Simulation summary

AlBP2 (space group Pmn21)
functional: r2SCAN+D3(BJ)+SOC
volume: 15.6 Å³ per atom

TiCoAl (space group I4mm), -0.5% uniaxial strain along [001]
functional: MS1
volume: 13.4 Å³ per atom

In3P2As (space group P-3m1), +1% uniaxial strain along [0001]
functional: GFN1-xTB (tight binding)
volume: 19.8 Å³ per atom

Br3F (space group Cmc21)
functional: HSE06+D3
volume: 31.4 Å³ per atom

Sc4AuGa3 (space group P4/mmm)
functional: r²SCAN
volume: 19.0 Å³ per atom

Cs2CaMnBr6 (space group P-3m1)
functional: GGA-PBEsol
volume: 34.0 Å³ per atom

TiIrZnAl (space group F-43m)
functional: MS0
volume: 14.2 Å³ per atom

lithia (space group P42/mnm), -3.6% biaxial strain in the (110) plane
functional: rigid-ion Morse (force field)
volume: 9.4 Å³ per atom
expt.: unstrained Li2O (Fm-3m): volume = 8.26 Å³/atom (diffraction)

LaPtNAs (space group P4/nmm)
functional: GGA-PBEsol
volume: 17.7 Å³ per atom

CaCuAs (space group P4/nmm)
functional: HSE
volume: 19.7 Å³ per atom

Nb3C2 (space group P4/mbm)
functional: mBEEF
volume: 11.9 Å³ per atom

PtAg2Au (space group P4/mmm)
functional: PET-OMAD-S (machine-learned potential)
volume: 16.2 Å³ per atom

ordered Mg0.4Zn0.6Te (space group I-4m2)
functional: MACE-MPA-0 (machine-learned potential)
volume: 31.7 Å³ per atom

Sc3CoAl3SiGe (space group P-6)
functional: WC
volume: 16.4 Å³ per atom

rubidium hydrogen sulfide (space group I4/m)
functional: DFT-LDA
volume: 20.1 Å³ per atom

Pt3Rh (space group Pm-3m)
functional: DFT-LDA
volume: 14.4 Å³ per atom

Ag3AuTeSe (space group R3), +0.8% biaxial strain in the (0001) plane
functional: GGA-PBEsol
volume: 23.1 Å³ per atom

Ga2AlP2As (space group P-3m1)
functional: PET-OMAD-S (machine-learned potential)
volume: 17.0 Å³ per atom

Ti2Pt2Ni2InAl (space group P-4m2), +1% uniaxial strain along [001]
functional: SevenNet-0 (machine-learned potential)
volume: 15.0 Å³ per atom

SrAgGa3 (space group Fmm2)
functional: GGA-PBEsol
volume: 20.8 Å³ per atom

Li2BeSnS4 (space group I-4)
functional: MACE-MPA-0 (machine-learned potential)
volume: 19.9 Å³ per atom

Ag3NiCu2Sn2 (space group Amm2)
functional: r²SCAN
volume: 16.2 Å³ per atom

Ge3P4 (space group P-43m)
functional: r²SCAN
volume: 20.4 Å³ per atom

Si4C3Ge (space group Pmm2), -1% biaxial strain in the (001) plane
functional: GGA-PBEsol
volume: 12.1 Å³ per atom